First-principles data

According to PET-MAD-S 1.6 (machine-learned potential), Mg2Cd2SeTe3 in Amm2 has a G_Hill of 12.96 GPa and an aggregate Young's modulus Y (VRH) of 34.99 GPa.
According to PET-OMAD-S (machine-learned potential), GaVC2 in P3m1 has a G_Hill of 48.93 GPa, an aggregate Young's modulus Y (VRH) of 133.7 GPa, a C11 of 251.7 GPa, a C12 of 153.5 GPa, a C13 of 114.6 GPa and a C33 of 237.0 GPa.
At the AM05 level, ordered HgS0.25Se0.75 in P3m1 shows a G_Hill of 12.61 GPa, an aggregate Young's modulus Y (VRH) of 35.07 GPa, a C11 of 71.85 GPa, a C12 of 48.67 GPa, a C13 of 39.89 GPa and a C33 of 79.26 GPa.
At the PBE level, tellurium-I (remark: doubtful) shows a G_Hill of 16.89 GPa, an aggregate Young's modulus Y (VRH) of 40.92 GPa, a C11 of 34.08 GPa, a C12 of 7.97 GPa, a C13 of 21.40 GPa and a C33 of 66.39 GPa. Experimentally, it has a shear modulus of 16.7 GPa (A8), a Young's modulus of 41 GPa, a C11 of 34.4 GPa (trigonal, single crystal, 298 K), a C12 of 9 GPa (single crystal, 293 K, ultrasonic), a C13 of 24.5 GPa (single crystal) and a C33 of 72 GPa.